Compound	Symmetry	System	measured	Method	Remark	Result
BMoO₄	I4₁/amd, #141	-	-	r2SCAN meta-GGA	-	compression modulus 261 GPa
CeCs₂F₆	Fm3̄m, #225	-	-	DFT (PBE)	-	theoretical lowest direct bandgap 3.24 eV
Mg₂O₃V	C2/m, #12	-	-	r2SCAN meta-GGA	the magnetic order is undecided	maximum magnetic moment on an individual atom 2.11 μ_B; energy gain of the FM state over the most stable alternative spin configuration -296 meV per magnetic atom
Mg₃Pd	Fm3̄m, #225	-	-	DFT (PBE)	-	calculated density 4.05 g/cc; cohesive energy E_c 2.41 eV atom⁻¹; density of states at the Fermi level 0.34 per eV per atom
C₂N₂Ni	C2/m, #12	-	C2N2Ni (tetragonal): density = 2.393 g/cm³	r2SCAN meta-GGA	-	calculated density 2.42 g/cc; energy relative to competing phases 299 meV atom⁻¹; cohesive energy E_c 5.60 eV atom⁻¹
CsCl-type RbBr	Pm-3m	-	RbBr (Fm-3m): volume = 40.65 Å³/atom (diffraction)	HSEsol	-	volume per atom 33.8 A^3/atom
Na2InSb	Fm-3m	-	-	HSE06 hybrid DFT	-	theoretical E_g 0.19 eV
BeCl₄Eu	I4₁/amd, #141	-	-	r2SCAN meta-GGA	-	calculated density 3.30 g/cc; energy relative to competing phases 4 meV atom⁻¹; cohesive energy E_c 4.06 eV atom⁻¹
AgF₆V	R3̄, #148	-	-	r2SCAN meta-GGA	-	theoretical E_g 1.20 eV
half-Heusler BiRhZr	-	gap: HSE06, wavelength: 589, thickness: 500	-	PBE with spin-orbit coupling, by independent particles and with the shift to HSE06's gap, where absorption reaches 1 per μm	by direct transitions alone, 0.51 eV above the indirect gap	photon energy at which the absorption coefficient reaches 1 μm⁻¹ with spin-orbit coupling 1.79 eV
CuGeYb	P6₃/mmc, #194	-	-	the free ion's multiplets	-	free-ion μ_eff of the f ion at 300 K 4.5 μ_B
MgSnBr4	C2/m	-	-	r2SCAN+rVV10	-	net magnetization 0.00 μ_B/atom
CoF₆K₂Li	Fm3̄m, #225	-	-	a test of r2SCAN+U's magnetic order (no splitting calculated)	-	HSE06-calculated average altermagnetic (AM) splitting of opposite-spin bands 0.000 eV
Ag₂BaS₂	P3̄m1, #164	-	-	DFT (PBE)	-	formation energy per atom -0.90 eV atom⁻¹
Rb2KInCl6	Fm-3m	-	-	HSE06 hybrid DFT	-	theoretical lowest direct bandgap 5.22 eV
Cu₃PS₃Se	Pc, #7	-	-	r2SCAN+rVV10	-	volume per atom 17.7 A^3/atom
Br₃GaSi	P2₁/m, #11	-	-	r2SCAN+rVV10	-	net magnetization 0.00 μ_B/atom
Cs₃Fe₂Mn₄Sb₆	C2/m, #12	-	-	r2SCAN meta-GGA	-	energy gain of the FM state over the most stable alternative spin configuration -219 meV per magnetic atom
F₆Fe₂Li	Cmmm, #65	ion: Li, by: vacancy, directions: 1	-	a learned potential (on structures that it relaxed and DFT didn't)	-	Li vacancy migration barrier along the lowest-energy path (machine-learning potential) 0.52 eV
Cs3SnCl	P63/mmc	-	-	DFT (PBE)	-	formation energy per atom -0.72 eV atom⁻¹
CuH₉KMn	Amm2, #38	-	-	the learned potential PET-OMATPES, at its own relaxed structure and not DFT's	-	average atomic volume at the MLIP-relaxed geometry 9.39 A^3/atom; formation energy after relaxation with a machine-learned potential only -0.046 eV atom⁻¹; ML-potential energy above competing phases at the potential's own optimised structure 57 meV atom⁻¹
B₄SnTi₂V	P6̄m2, #187	-	-	r2SCAN meta-GGA	-	G 155 GPa; Young's modulus 369 GPa
BaCl₃O₃Re	Cc, #9	-	-	r2SCAN+rVV10	-	volume per atom 22.4 A^3/atom
MnPdF4	Cmmm	-	-	r2SCAN+U	-	volume per atom 13.7 A^3/atom